Relaxed structures from a DFT study of Ir on Hf's site in HfO2 (P42/nmc)

They can include metastable forms and reference structures, such as a clean host or a free molecule. Learned potentials proposed many of the starting structures, and made any amorphous part.

A periodic cell (Hf19IrO40, charge -1), relaxed in r2SCAN with forces of up to 0.14 eV/Å left:
60
Lattice="3.5764 7.1528 -5.2019 3.5764 7.1528 5.2019 7.1528 -3.5764 -5.2019" pbc="T T T"
O 9.849 2.765 -8.084
O 8.039 4.497 -7.493
Hf 9.964 4.472 -6.578
Hf 6.306 4.473 -6.414
O 6.232 2.638 -5.506
O 9.866 2.725 -5.505
O 9.885 6.197 -5.472
O 6.288 6.335 -5.537
O 13.421 9.792 -5.49
O 4.574 4.518 -4.957
O 8.121 0.903 -4.892
O 7.976 4.459 -4.892
O 8.147 8.028 -4.875
O 11.502 8.065 -4.856
Hf 4.436 2.751 -3.954
Hf 8.109 -0.882 -3.89
Hf 8.05 2.68 -3.876
Hf 7.989 6.243 -3.889
Hf 4.47 6.283 -3.909
Hf 11.566 6.287 -3.878
Hf 8.05 9.809 -3.91
Hf 11.625 9.831 -3.877
O 2.66 2.544 -2.964
O 6.228 5.916 -3.023
O 6.292 10.174 -3.023
O 6.324 -0.993 -2.871
O 9.872 2.625 -2.939
O 6.227 2.74 -2.94
O 9.773 6.355 -2.872
O 9.824 9.747 -2.883
O 4.337 4.375 -2.363
O 8.186 11.715 -2.363
O 4.551 0.855 -2.292
O 7.998 0.973 -2.283
O 8.101 4.393 -2.283
O 4.657 8.035 -2.266
O 11.637 8.017 -2.291
O 7.866 8.054 -2.266
Hf 6.194 4.422 -1.45
Hf 6.327 11.668 -1.452
Hf 2.685 0.893 -1.449
Hf 9.713 8.044 -1.377
Hf 6.278 0.888 -1.201
Hf 2.64 4.465 -1.212
Hf 9.821 4.472 -1.2
Ir 6.261 8.044 -0.88
O 2.657 2.603 -0.337
O 6.253 2.722 -0.288
O 6.228 6.062 -0.341
O 9.792 6.318 -0.269
O 6.298 10.028 -0.344
O 4.37 4.42 0.245
O 0.797 0.909 0.327
O 8.174 4.447 0.347
O 4.543 8.047 0.32
O 7.977 8.043 0.319
Hf 4.509 6.185 1.248
Hf 8.108 6.229 1.323
O 6.286 6.393 2.24
O 4.396 8.085 2.911

A periodic cell (Hf19IrO40, charge +1, atomic moments summing to 1.9 μB), relaxed in r2SCAN with forces of up to 0.21 eV/Å left:
60
Lattice="3.5764 7.1528 -5.2019 3.5764 7.1528 5.2019 7.1528 -3.5764 -5.2019" pbc="T T T"
O 9.833 2.795 -8.063
O 8.041 4.553 -7.496
Hf 9.916 4.454 -6.521
Hf 6.293 4.463 -6.448
O 6.288 6.307 -5.577
O 6.112 2.669 -5.489
O 9.973 2.699 -5.475
O 13.313 9.863 -5.483
O 9.854 6.169 -5.353
O 4.416 4.542 -5.008
O 8.064 0.965 -4.942
O 8.022 4.406 -4.937
O 8.12 8.03 -4.851
O 11.654 7.971 -4.886
Hf 4.455 2.77 -3.964
Hf 11.625 9.828 -3.967
Hf 8.12 -0.832 -3.94
Hf 7.975 6.201 -3.934
Hf 4.451 6.268 -3.915
Hf 8.067 9.824 -3.917
Hf 4.618 -0.908 -3.757
Hf 8.057 2.685 -3.816
Hf 11.484 6.267 -3.75
O 6.22 5.87 -3.062
O 6.299 10.221 -3.062
O 2.666 2.493 -3.038
O 9.89 2.583 -2.916
O 6.219 2.791 -2.929
O 9.838 9.71 -2.873
O 6.411 -1.01 -2.758
O 9.686 6.383 -2.764
O 4.329 4.364 -2.395
O 8.196 11.723 -2.398
O 4.598 0.816 -2.274
O 7.996 0.996 -2.302
O 8.11 4.372 -2.299
O 11.635 7.971 -2.302
O 4.719 8.03 -2.202
O 7.799 8.061 -2.207
Hf 2.691 0.899 -1.468
Hf 6.199 4.373 -1.453
Hf 6.327 11.717 -1.45
Hf 2.649 4.487 -1.252
Hf 9.757 8.063 -1.319
Hf 6.314 0.809 -1.168
Hf 9.791 4.551 -1.161
Ir 6.261 8.045 -0.926
O 6.069 6.214 -0.511
O 6.452 9.876 -0.513
O 2.641 2.641 -0.377
O 6.361 2.647 -0.288
O 9.817 6.348 -0.151
O 4.528 4.397 0.192
O 8.02 4.538 0.322
O 7.918 7.997 0.324
O 4.603 8.093 0.329
O 0.806 0.911 0.369
Hf 4.497 6.163 1.238
O 6.283 6.45 2.167
O 4.355 8.142 2.942

A periodic cell (Hf19IrO40, charge +3, atomic moments summing to 1.8 μB), relaxed in r2SCAN with forces of up to 0.14 eV/Å left:
60
Lattice="3.5764 7.1528 -5.2019 3.5764 7.1528 5.2019 7.1528 -3.5764 -5.2019" pbc="T T T"
O 9.879 2.878 -8.083
O 9.966 6.04 -7.933
O 7.953 4.466 -7.557
Hf 9.734 4.407 -6.542
Hf 6.202 4.462 -6.458
Hf 9.882 7.916 -6.312
O 6.049 2.655 -5.469
O 10.045 2.705 -5.472
O 6.249 6.284 -5.532
O 13.292 9.894 -5.496
O 9.914 6.099 -5.309
O 8.049 0.984 -5.019
O 8.048 4.373 -5.024
O 4.365 4.525 -5.023
O 11.693 7.965 -4.928
O 8.135 7.991 -4.793
Hf 11.624 9.836 -3.98
Hf 8.088 -0.783 -3.925
Hf 4.466 2.79 -3.908
Hf 8.011 6.137 -3.933
Hf 4.484 6.245 -3.943
Hf 8.038 9.847 -3.945
Hf 8.049 2.68 -3.823
Hf 4.584 -0.92 -3.729
Hf 11.512 6.288 -3.728
O 6.252 5.888 -3.025
O 6.272 10.209 -3.023
O 9.854 2.519 -2.914
O 2.682 2.553 -2.944
O 6.243 2.847 -2.913
O 9.793 9.646 -2.874
O 9.703 6.485 -2.732
O 7.929 0.952 -2.36
O 4.384 4.417 -2.408
O 8.171 4.414 -2.365
O 11.722 8.057 -2.354
O 8.139 11.682 -2.408
O 4.606 0.79 -2.231
O 4.852 8.053 -2.128
O 7.665 8.056 -2.121
Hf 2.683 0.894 -1.429
Hf 6.277 4.37 -1.441
Hf 6.245 11.726 -1.439
Hf 2.743 4.47 -1.257
Hf 9.946 8.108 -1.337
Hf 9.789 4.603 -1.112
Ir 6.262 8.048 -0.885
O 6.11 6.265 -0.432
O 6.393 9.833 -0.423
O 6.376 2.626 -0.291
O 2.699 2.652 -0.325
O 9.758 6.417 -0.105
O 4.575 4.413 0.178
O 7.971 4.557 0.27
O 0.811 0.945 0.406
O 7.739 8.006 0.461
O 4.776 8.089 0.458
Hf 4.476 6.15 1.289
O 6.259 6.396 2.251
O 4.336 8.158 2.971

A periodic cell (Hf19IrO40, charge -3), relaxed in r2SCAN with forces of up to 0.32 eV/Å left:
60
Lattice="3.5764 7.1528 -5.2019 3.5764 7.1528 5.2019 7.1528 -3.5764 -5.2019" pbc="T T T"
O 9.793 2.193 -8.299
O 8.163 4.429 -7.529
Hf 6.312 4.512 -6.417
Hf 9.793 4.656 -6.36
O 9.547 2.745 -5.674
O 6.507 2.673 -5.596
O 13.706 9.738 -5.59
O 6.316 6.339 -5.426
O 9.691 6.485 -5.393
O 11.598 8.136 -5.038
O 8.027 0.865 -4.929
O 8.056 4.596 -4.862
O 7.89 8.194 -4.938
O 4.903 4.415 -4.767
Hf 8.053 2.73 -3.969
Hf 11.505 6.367 -3.96
Hf 8.009 -0.88 -3.924
Hf 4.489 6.221 -3.913
Hf 7.992 6.456 -3.878
Hf 11.587 9.826 -3.851
Hf 8.072 9.891 -3.882
Hf 4.376 2.658 -3.826
O 6.247 2.647 -2.95
O 9.877 2.666 -3.031
O 2.516 2.613 -2.918
O 9.806 5.95 -2.916
O 6.285 6.038 -2.864
O 6.239 9.873 -2.888
O 9.829 10.119 -2.931
O 6.243 -0.792 -2.826
O 8.281 8.063 -2.506
O 8.029 1.039 -2.423
O 4.152 7.635 -2.36
O 11.412 7.979 -2.398
O 4.437 1.071 -2.258
O 8.042 4.199 -2.214
O 4.405 4.266 -2.208
O 8.085 11.729 -2.25
Hf 6.274 1.034 -1.399
Hf 6.225 4.524 -1.386
Hf 6.203 11.646 -1.422
Hf 9.859 4.383 -1.35
Hf 2.558 4.517 -1.322
Ir 5.352 8.89 -1.283
Hf 2.671 0.952 -1.249
Hf 9.739 8.016 -1.175
O 2.525 2.722 -0.317
O 6.189 2.764 -0.263
O 9.909 6.181 -0.296
O 6.611 10.079 -0.217
O 6.312 5.978 -0.012
O 0.963 0.893 0.345
O 8.358 4.356 0.322
O 4.366 8.04 0.337
O 4.179 4.526 0.364
O 8.289 8.008 0.403
Hf 8.066 6.161 1.246
Hf 4.659 6.225 1.41
O 6.421 6.236 2.456
O 4.52 7.821 2.931

A periodic cell (Hf19IrO40, charge -2, atomic moments summing to 1 μB), relaxed in r2SCAN with forces of up to 0.20 eV/Å left:
60
Lattice="3.5764 7.1528 -5.2019 3.5764 7.1528 5.2019 7.1528 -3.5764 -5.2019" pbc="T T T"
O 9.781 2.272 -8.243
O 8.114 4.419 -7.473
Hf 6.28 4.541 -6.419
Hf 9.774 4.664 -6.382
O 9.714 2.786 -5.584
O 13.608 9.78 -5.55
O 6.407 2.728 -5.506
O 6.319 6.364 -5.439
O 9.727 6.47 -5.411
O 8.065 0.987 -4.95
O 11.624 8.111 -5.006
O 7.936 8.245 -5.013
O 8.067 4.594 -4.853
O 4.781 4.463 -4.825
Hf 7.991 -0.784 -4.025
Hf 4.415 2.673 -3.906
Hf 8.043 2.778 -3.908
Hf 4.485 6.234 -3.893
Hf 11.501 6.377 -3.886
Hf 7.989 6.486 -3.925
Hf 11.618 9.874 -3.897
Hf 8.101 9.872 -3.815
O 2.586 2.539 -2.978
O 9.867 2.568 -2.991
O 6.28 -0.915 -2.863
O 6.221 2.619 -2.908
O 9.766 5.937 -2.936
O 6.31 5.993 -2.903
O 6.196 9.761 -2.923
O 9.877 9.973 -2.861
O 8.251 8.046 -2.537
O 8.009 0.952 -2.401
O 11.472 7.91 -2.366
O 4.45 0.883 -2.331
O 4.242 7.564 -2.259
O 8.065 11.605 -2.274
O 8.048 4.143 -2.158
O 4.407 4.289 -2.239
Hf 6.249 1.052 -1.361
Hf 6.215 4.542 -1.368
Hf 6.201 11.717 -1.411
Hf 2.664 0.968 -1.305
Hf 9.852 4.47 -1.288
Hf 2.592 4.565 -1.298
Ir 5.405 8.781 -1.29
Hf 9.75 8.12 -1.234
O 2.435 2.729 -0.384
O 9.992 6.285 -0.352
O 6.572 10.031 -0.301
O 6.268 2.781 -0.227
O 6.293 6.013 -0.03
O 4.217 4.462 0.342
O 8.286 8.022 0.342
O 0.893 0.898 0.391
O 8.379 4.465 0.379
O 4.458 8.084 0.37
Hf 4.589 6.223 1.344
Hf 8.019 6.267 1.306
O 6.319 6.184 2.437
O 4.479 7.838 2.941

A periodic cell (Hf19IrO40, atomic moments summing to 1 μB), relaxed in r2SCAN with forces of up to 0.22 eV/Å left:
60
Lattice="3.5764 7.1528 -5.2019 3.5764 7.1528 5.2019 7.1528 -3.5764 -5.2019" pbc="T T T"
O 9.818 2.791 -8.068
O 8.049 4.561 -7.479
Hf 9.949 4.461 -6.535
Hf 6.306 4.477 -6.434
O 6.325 6.326 -5.565
O 6.137 2.665 -5.499
O 9.95 2.702 -5.489
O 13.32 9.838 -5.485
O 9.847 6.183 -5.389
O 4.482 4.573 -4.99
O 8.081 0.954 -4.908
O 8.007 4.415 -4.905
O 8.137 8.047 -4.872
O 11.609 7.986 -4.864
Hf 4.44 2.774 -3.995
Hf 11.626 9.83 -3.963
Hf 8.116 -0.859 -3.934
Hf 7.979 6.228 -3.93
Hf 4.45 6.285 -3.879
Hf 8.069 9.806 -3.881
Hf 8.054 2.685 -3.806
Hf 11.5 6.26 -3.778
O 2.669 2.506 -3.019
O 6.23 5.898 -3.041
O 6.289 10.196 -3.042
O 9.894 2.598 -2.922
O 6.21 2.774 -2.93
O 9.854 9.719 -2.873
O 6.39 -0.985 -2.791
O 9.708 6.353 -2.793
O 4.322 4.381 -2.389
O 8.202 11.71 -2.392
O 4.584 0.818 -2.286
O 8.008 0.998 -2.276
O 8.095 4.371 -2.275
O 4.684 8.026 -2.262
O 11.626 7.958 -2.281
O 7.836 8.063 -2.265
Hf 2.691 0.897 -1.475
Hf 6.183 4.402 -1.44
Hf 6.342 11.689 -1.436
Hf 9.726 8.056 -1.334
Hf 6.304 0.842 -1.183
Hf 2.639 4.47 -1.236
Hf 9.799 4.52 -1.179
Ir 6.261 8.045 -0.955
O 2.608 2.62 -0.365
O 6.029 6.16 -0.441
O 6.494 9.929 -0.445
O 6.353 2.677 -0.286
O 9.825 6.334 -0.187
O 4.457 4.367 0.212
O 0.793 0.894 0.341
O 8.065 4.526 0.342
O 7.94 7.997 0.294
O 4.58 8.094 0.296
Hf 4.509 6.163 1.209
Hf 8.177 6.255 1.42
O 6.279 6.436 2.187
O 4.368 8.132 2.925

A periodic cell (Hf19IrO40, charge +2, atomic moments summing to 2.8 μB), relaxed in r2SCAN with forces of up to 0.18 eV/Å left:
60
Lattice="3.5764 7.1528 -5.2019 3.5764 7.1528 5.2019 7.1528 -3.5764 -5.2019" pbc="T T T"
O 9.843 2.886 -8.157
O 9.962 6.074 -7.93
O 7.964 4.499 -7.566
Hf 9.77 4.376 -6.588
Hf 6.215 4.548 -6.493
Hf 9.896 7.873 -6.309
O 5.99 2.702 -5.564
O 10.105 2.662 -5.563
O 13.208 9.904 -5.598
O 6.279 6.341 -5.506
O 9.956 6.045 -5.307
O 4.376 4.642 -5.054
O 8.049 1.008 -5.046
O 8.048 4.354 -5.048
O 11.68 7.939 -4.935
O 8.229 7.976 -4.764
Hf 11.626 9.835 -4.055
Hf 4.441 2.885 -4.007
Hf 8.049 -0.75 -3.941
Hf 8.048 6.111 -3.943
Hf 4.527 6.304 -3.872
Hf 7.994 9.787 -3.874
Hf 8.05 2.681 -3.827
Hf 4.575 -0.905 -3.726
Hf 11.524 6.271 -3.724
O 9.893 2.49 -3.009
O 6.206 2.875 -3.011
O 6.305 5.916 -3.023
O 9.83 9.633 -2.954
O 6.217 10.179 -3.022
O 2.718 2.607 -2.912
O 9.71 6.447 -2.729
O 7.918 0.982 -2.387
O 8.183 4.383 -2.389
O 4.384 4.483 -2.443
O 11.71 8.021 -2.364
O 8.14 11.611 -2.445
O 4.596 0.72 -2.194
O 4.782 7.99 -2.09
O 7.739 8.11 -2.087
Hf 2.685 0.895 -1.461
Hf 6.277 4.367 -1.464
Hf 6.247 11.727 -1.462
Hf 9.905 8.14 -1.385
Hf 2.731 4.391 -1.293
Hf 9.778 4.645 -1.106
Ir 6.26 8.047 -0.853
O 6.101 6.189 -0.456
O 6.414 9.905 -0.452
O 6.463 2.614 -0.394
O 2.668 2.599 -0.303
O 9.718 6.471 -0.104
O 4.566 4.298 0.148
O 7.988 4.579 0.265
O 0.716 0.962 0.439
O 7.693 8.039 0.51
O 4.826 8.055 0.51
Hf 4.504 6.056 1.193
O 6.226 6.336 2.288
O 4.35 8.226 3.011

A periodic cell (Hf19IrO40, charge +5), relaxed in r2SCAN with forces of up to 0.48 eV/Å left:
60
Lattice="3.5764 7.1528 -5.2019 3.5764 7.1528 5.2019 7.1528 -3.5764 -5.2019" pbc="T T T"
O 9.96 2.913 -8.003
O 9.91 5.975 -8.006
O 7.923 4.423 -7.599
Hf 9.592 4.452 -6.466
O 6.17 6.194 -5.529
O 6.201 2.712 -5.437
O 9.879 2.674 -5.364
O 9.835 6.234 -5.359
O 13.392 9.928 -5.404
O 8.023 0.96 -4.985
O 8.05 4.464 -5.008
O 7.988 8.014 -4.99
O 11.778 8.012 -4.951
Hf 4.446 6.226 -4.069
Hf 7.988 -0.813 -3.989
Hf 4.498 2.704 -3.95
Hf 8.072 6.243 -3.959
Hf 8.063 9.813 -4.021
Hf 7.992 2.714 -3.918
Hf 11.677 9.872 -3.885
Hf 11.61 6.362 -3.775
O 6.183 6.769 -2.986
O 2.743 2.668 -2.904
O 6.157 9.35 -2.941
O 9.815 9.791 -2.874
O 6.252 2.659 -2.815
O 9.843 6.382 -2.782
O 9.706 2.694 -2.738
O 4.577 4.572 -2.485
O 7.849 11.506 -2.493
O 4.501 0.713 -2.382
O 8.026 0.754 -2.397
O 7.981 4.63 -2.433
O 11.771 8.134 -2.377
O 8.21 8.081 -2.282
Ir 6.553 8.041 -1.451
Hf 9.672 11.59 -1.428
Hf 6.247 0.788 -1.306
Hf 2.672 0.917 -1.292
Hf 6.284 4.3 -1.31
Hf 2.859 4.549 -1.346
Hf 9.78 4.576 -1.284
Hf 10.048 8.109 -1.278
Hf 6.148 11.752 -1.27
O 4.622 8.014 -0.975
O 6.509 6.338 -0.608
O 6.4 9.735 -0.539
O 2.746 2.778 -0.286
O 6.274 2.557 -0.236
O 9.804 6.34 -0.182
O 4.631 4.51 0.148
O 7.898 11.588 0.132
O 7.96 4.474 0.202
O 7.861 8.047 0.248
O 0.9 0.948 0.291
O 4.556 8.039 0.48
Hf 8.038 6.219 1.335
Hf 4.299 6.142 1.407
O 6.16 6.141 2.213
O 4.422 8.065 2.879

A periodic cell (Hf19IrO40, charge +5, atomic moments summing to 1.9 μB), relaxed in r2SCAN with forces of up to 0.47 eV/Å left:
60
Lattice="3.5764 7.1528 -5.2019 3.5764 7.1528 5.2019 7.1528 -3.5764 -5.2019" pbc="T T T"
O 9.957 2.909 -8.002
O 9.913 5.983 -8.012
O 7.928 4.453 -7.607
Hf 6.106 4.45 -6.624
Hf 9.583 4.463 -6.469
O 6.198 2.718 -5.451
O 6.159 6.208 -5.531
O 9.864 2.677 -5.363
O 9.832 6.246 -5.363
O 13.416 9.912 -5.41
O 4.342 4.444 -5.062
O 7.997 0.964 -4.988
O 8.041 4.476 -5.009
O 7.966 8.014 -5.004
O 11.773 8.021 -4.947
Hf 4.453 6.232 -4.068
Hf 7.988 -0.807 -3.994
Hf 4.501 2.724 -3.953
Hf 8.074 9.803 -4.006
Hf 7.993 2.72 -3.926
Hf 8.09 6.254 -3.944
Hf 11.684 9.864 -3.882
Hf 11.62 6.354 -3.788
O 2.746 2.653 -2.893
O 6.18 6.76 -2.926
O 6.151 9.361 -2.881
O 9.84 9.803 -2.886
O 6.257 2.662 -2.822
O 9.858 6.363 -2.791
O 9.698 2.689 -2.738
O 4.568 4.558 -2.482
O 7.853 11.497 -2.482
O 4.495 0.717 -2.42
O 8.031 0.752 -2.393
O 7.978 4.639 -2.425
O 8.194 8.105 -2.371
O 11.767 8.118 -2.372
Ir 6.567 8.052 -1.418
Hf 6.24 0.79 -1.333
Hf 2.675 0.926 -1.294
Hf 6.28 4.309 -1.297
Hf 2.848 4.55 -1.332
Hf 9.79 4.559 -1.291
Hf 10.02 8.106 -1.29
Hf 6.153 11.733 -1.264
O 4.598 8.011 -1.007
O 6.521 6.346 -0.515
O 6.386 9.728 -0.432
O 2.73 2.78 -0.263
O 6.253 2.554 -0.25
O 9.805 6.327 -0.192
O 7.976 4.447 0.196
O 4.622 4.51 0.153
O 7.932 8.058 0.156
O 0.899 0.951 0.297
O 4.554 8.024 0.455
Hf 8.032 6.197 1.316
Hf 4.291 6.135 1.41
O 6.16 6.134 2.2
O 4.429 8.043 2.865

A periodic cell (Hf19IrO40, charge +4, atomic moments summing to 2.8 μB), relaxed in r2SCAN with forces of up to 0.42 eV/Å left:
60
Lattice="3.5764 7.1528 -5.2019 3.5764 7.1528 5.2019 7.1528 -3.5764 -5.2019" pbc="T T T"
O 9.938 2.895 -8.024
O 9.89 5.98 -8.023
O 7.912 4.413 -7.595
Hf 9.546 4.483 -6.457
O 6.092 6.173 -5.602
O 6.297 2.823 -5.47
O 9.837 2.676 -5.378
O 9.805 6.292 -5.369
O 13.416 9.885 -5.438
O 7.961 0.976 -4.962
O 8.102 4.522 -4.952
O 7.889 8.032 -4.917
O 11.809 7.996 -4.937
Hf 4.432 6.169 -4.104
Hf 7.954 -0.805 -4.021
Hf 8.056 9.844 -4.01
Hf 4.538 2.652 -3.942
Hf 7.973 2.739 -3.948
Hf 8.127 6.282 -3.905
Hf 11.656 9.864 -3.861
Hf 11.62 6.371 -3.746
O 6.152 6.671 -3.013
O 6.132 9.467 -2.963
O 2.754 2.656 -2.907
O 9.805 9.796 -2.901
O 6.273 2.683 -2.782
O 9.681 2.66 -2.751
O 9.853 6.384 -2.795
O 4.579 4.588 -2.475
O 7.835 11.508 -2.508
O 8.011 0.716 -2.365
O 7.98 4.651 -2.398
O 11.739 8.124 -2.354
O 4.438 0.684 -2.273
O 8.135 8.094 -2.302
Ir 6.394 8.04 -1.627
Hf 9.651 11.607 -1.482
Hf 2.832 4.571 -1.377
Hf 6.233 0.808 -1.337
Hf 6.29 4.342 -1.265
Hf 9.77 4.507 -1.316
Hf 6.15 11.672 -1.262
Hf 2.641 0.933 -1.23
Hf 9.934 8.104 -1.196
O 4.504 8.032 -1.057
O 6.615 6.522 -0.505
O 6.504 9.539 -0.445
O 2.723 2.823 -0.299
O 9.928 6.212 -0.266
O 6.24 2.561 -0.243
O 4.645 4.552 0.139
O 7.866 11.528 0.122
O 7.963 4.458 0.207
O 0.978 0.915 0.335
O 4.489 8.056 0.417
O 8.524 8.037 0.451
Hf 8.051 6.263 1.311
Hf 4.279 6.169 1.396
O 6.158 6.113 2.129
O 4.422 8.029 2.841

A periodic cell (Hf19IrO40, charge +7, atomic moments summing to 1.8 μB), relaxed in r2SCAN with forces of up to 0.51 eV/Å left:
60
Lattice="3.5764 7.1528 -5.2019 3.5764 7.1528 5.2019 7.1528 -3.5764 -5.2019" pbc="T T T"
O 9.96 2.896 -7.986
O 9.919 5.975 -7.976
O 7.919 4.436 -7.631
Hf 9.587 4.419 -6.485
O 6.165 6.196 -5.481
O 6.136 2.678 -5.403
O 13.376 9.952 -5.384
O 9.903 2.678 -5.337
O 9.829 6.184 -5.326
O 8.005 4.419 -5.074
O 8.044 0.977 -5.043
O 7.984 7.999 -4.967
O 11.765 7.985 -4.996
Hf 4.388 6.239 -4.115
Hf 8.126 9.82 -4.053
Hf 7.94 -0.794 -4.047
Hf 8.107 6.193 -4.03
Hf 4.547 2.746 -3.898
Hf 8.011 2.704 -3.93
Hf 11.67 9.858 -3.898
Hf 11.607 6.361 -3.742
O 6.146 6.948 -2.972
O 2.768 2.679 -2.893
O 6.108 9.188 -2.943
O 6.296 2.616 -2.766
O 9.825 6.424 -2.756
O 9.839 9.788 -2.842
O 9.695 2.727 -2.705
O 4.639 4.595 -2.526
O 7.95 4.669 -2.489
O 7.816 11.467 -2.525
O 4.518 0.701 -2.359
O 8.079 0.698 -2.449
O 11.803 8.13 -2.415
O 8.187 8.162 -2.213
Hf 9.666 11.58 -1.414
Hf 6.298 0.741 -1.31
Hf 2.679 0.924 -1.295
Hf 6.312 4.243 -1.298
Hf 2.891 4.558 -1.344
Hf 9.773 4.617 -1.29
Ir 6.567 8.054 -1.347
Hf 10.09 8.131 -1.314
Hf 6.15 11.8 -1.273
O 4.61 8.017 -0.966
O 6.525 6.333 -0.688
O 6.416 9.75 -0.599
O 2.761 2.783 -0.251
O 6.281 2.516 -0.201
O 9.754 6.394 -0.147
O 4.67 4.519 0.118
O 7.872 11.592 0.108
O 0.856 0.968 0.234
O 7.949 4.478 0.172
O 7.694 8.045 0.353
O 4.628 8.032 0.48
Hf 4.291 6.133 1.422
Hf 8.056 6.176 1.4
O 6.143 6.138 2.242
O 4.414 8.102 2.854

A periodic cell (Hf19IrO40, charge +6, atomic moments summing to 0.9 μB), relaxed in r2SCAN with forces of up to 0.52 eV/Å left:
60
Lattice="3.5764 7.1528 -5.2019 3.5764 7.1528 5.2019 7.1528 -3.5764 -5.2019" pbc="T T T"
O 9.963 2.902 -7.999
O 9.924 5.97 -8
O 7.921 4.427 -7.624
Hf 9.586 4.447 -6.482
O 6.173 6.193 -5.514
O 6.189 2.707 -5.426
O 9.892 2.687 -5.356
O 13.393 9.933 -5.397
O 9.828 6.219 -5.347
O 8.032 0.966 -5.005
O 8.032 4.452 -5.037
O 7.967 8.013 -4.985
O 11.773 7.998 -4.973
Hf 4.445 6.234 -4.08
Hf 7.998 -0.812 -4.004
Hf 8.068 6.227 -3.987
Hf 8.078 9.829 -4.043
Hf 4.52 2.728 -3.926
Hf 8 2.713 -3.924
Hf 11.676 9.861 -3.893
Hf 11.599 6.36 -3.763
O 2.745 2.645 -2.909
O 6.173 6.785 -2.939
O 6.159 9.332 -2.909
O 9.819 9.778 -2.861
O 6.272 2.654 -2.799
O 9.831 6.397 -2.772
O 9.702 2.7 -2.727
O 4.583 4.555 -2.506
O 7.976 4.644 -2.45
O 7.851 11.503 -2.507
O 4.517 0.714 -2.392
O 8.039 0.745 -2.415
O 11.781 8.125 -2.391
O 8.203 8.092 -2.3
Ir 6.589 8.051 -1.422
Hf 9.679 11.59 -1.421
Hf 6.271 0.774 -1.314
Hf 2.68 0.925 -1.299
Hf 6.29 4.289 -1.31
Hf 2.868 4.565 -1.344
Hf 9.777 4.581 -1.292
Hf 10.063 8.11 -1.277
Hf 6.153 11.766 -1.279
O 4.623 8.022 -1.014
O 6.526 6.357 -0.575
O 6.431 9.723 -0.519
O 2.756 2.79 -0.276
O 6.267 2.547 -0.228
O 9.808 6.34 -0.171
O 4.65 4.529 0.133
O 7.893 11.588 0.118
O 7.954 4.471 0.182
O 7.881 8.049 0.229
O 0.912 0.95 0.269
O 4.61 8.04 0.436
Hf 4.299 6.153 1.416
Hf 8.053 6.199 1.35
O 6.163 6.155 2.22
O 4.414 8.07 2.849

A periodic cell (Hf19IrO40, charge +6, atomic moments summing to 2.7 μB), relaxed in r2SCAN with forces of up to 0.39 eV/Å left:
60
Lattice="3.5764 7.1528 -5.2019 3.5764 7.1528 5.2019 7.1528 -3.5764 -5.2019" pbc="T T T"
O 9.949 2.902 -7.998
O 9.91 5.974 -8.003
O 7.921 4.454 -7.614
Hf 9.588 4.445 -6.482
O 6.147 6.205 -5.512
O 6.181 2.715 -5.433
O 13.399 9.933 -5.404
O 9.877 2.674 -5.348
O 9.84 6.225 -5.344
O 8.007 0.976 -5.016
O 8.038 4.467 -5.036
O 7.972 8.001 -4.993
O 11.776 8.016 -4.961
Hf 4.393 6.226 -4.111
Hf 7.956 -0.799 -4.029
Hf 8.149 6.239 -3.975
Hf 8.106 9.801 -4.019
Hf 4.528 2.735 -3.938
Hf 8.001 2.721 -3.939
Hf 11.671 9.858 -3.877
Hf 11.641 6.36 -3.77
O 2.776 2.672 -2.886
O 6.138 6.87 -2.922
O 6.114 9.257 -2.889
O 9.843 9.797 -2.869
O 6.279 2.641 -2.793
O 9.872 6.375 -2.78
O 9.684 2.711 -2.72
O 4.62 4.605 -2.506
O 7.951 4.68 -2.455
O 7.826 11.472 -2.505
O 4.507 0.704 -2.405
O 8.056 0.707 -2.418
O 11.781 8.118 -2.38
O 8.184 8.11 -2.329
Ir 6.571 8.071 -1.351
Hf 9.67 11.6 -1.421
Hf 6.259 0.764 -1.334
Hf 2.682 0.922 -1.292
Hf 6.292 4.272 -1.286
Hf 2.866 4.553 -1.334
Hf 9.784 4.588 -1.303
Hf 10.034 8.118 -1.304
Hf 6.148 11.761 -1.267
O 4.592 8.019 -0.988
O 6.513 6.341 -0.586
O 6.389 9.745 -0.46
O 6.254 2.526 -0.224
O 2.737 2.782 -0.248
O 9.789 6.346 -0.177
O 4.643 4.506 0.139
O 7.893 11.595 0.117
O 7.961 4.445 0.186
O 7.869 8.054 0.216
O 0.881 0.954 0.274
O 4.579 8.025 0.459
Hf 8.04 6.179 1.349
Hf 4.286 6.131 1.418
O 6.152 6.131 2.2
O 4.434 8.058 2.867
